We ran r²SCAN on PdAu2Ga2 (C2/m, monoclinic) and found that its calculated Eg is 0.0 eV. In experiments on SrRuO3 (Pnma), the band gap is 0 eV (a metal, no gap). We ran HSE06 on tetragonal monostrontium ruthenate (I4/mcm, tetragonal) and found that its calculated Eg is 0.0 eV. When Cu3CdTi4O12 (Im-3, cubic) is calculated with HSE06, the calculated Eg is 3.2 eV. We ran r²SCAN on PtAu3 (P-6m2, hexagonal) and found that its calculated Eg is 0.0 eV.